Simulation summary

Zn3Mg3Hg2S4Se4 [P1] / PET-OMat-S+D3(BJ) (machine-learned potential) / formation energy: -0.8 eV per atom
TiGeSi [Fdd2] / r²SCAN / volume per atom: 15 Å³/atom
vanadium(III) chloride (VCl3) [R-3], free-standing 2D crystal, 1L / r²SCAN / electron affinity χ: 6.0 eV
GaInS3 [C2/m] / GGA-PBEsol / calculated Eg (direct): 0.820 eV; vs observed: GaInS3 (P61): band gap 2.73 eV (imaging spectroscopic ellipsometry)
SnSiGe2O8 [C2] / WC (remark: doubtful: it includes the strain energy of another functional's geometry) / SnSi3O8–SnGe3O8 mixing energy (C2 endmembers as reference): 5.692 meV/atom
Mo4Te3S5 [P1], neutral Te-on-S antisite (site 5 of 5), 24-atom cell, from the pure elements / r²SCAN+rVV10 (remark: doubtful: it includes the strain energy of another functional's geometry) / ΔEf: 1.2 eV
wurtzite aluminum nitride, neutral H interstitial defect, 48-atom cell, N-rich growth conditions / DFT-LDA (remark: doubtful: it includes the strain energy of another functional's geometry) / ΔEf: 3.2 eV
B35 iron germanide, (10-10) surface plane, 5.7 Å thick film / SevenNet-0 (machine-learned potential) / surface energy γ: 1.5 J m⁻²
Hf4CN3 [Pm-3m], neutral C-on-N antisite, 32 atoms per supercell / GGA-PBE / electronic DOS in a window of about ±0.4 eV centered on the Fermi energy: 0.276 states/eV per atom
niobium pentoxide (Nb2O5) [Pbam] / GGA-PBEsol / formation energy: -2.7 eV per atom; vs observed: Nb2O5 (high-temperature form, P2/m): formation enthalpy -454 kcal/mol (298 K)
ZrTi2N3 [Immm] / rev-vdW-DF2 / electronic DOS in a window of about ±0.2 eV centered on the Fermi energy: 0.417 states/eV per atom
Hf2CuNaSe5 [Cmcm] / revPBE (remark: doubtful: it includes the strain energy of another functional's geometry) / formation energy: -1.1 eV per atom
rutile iridium oxide, neutral O self-interstitial, 24-atom cell, O-rich growth conditions / r²SCAN / ΔEf: 3.6 eV
S phase (Al2CuMg), (001) surface plane, 3.5 Å thick film / r²SCAN (remark: doubtful: it includes the strain energy of another functional's geometry) / surface energy γ: 1.6 J m⁻²
TlBiTe2 [R-3m], (10-10) surface, 5.3 Å film / RPBE / VBM depth below vacuum: 4.5 eV
Si4GeC3 [Pm] / GGA-PBE / volume per atom: 13 Å³/atom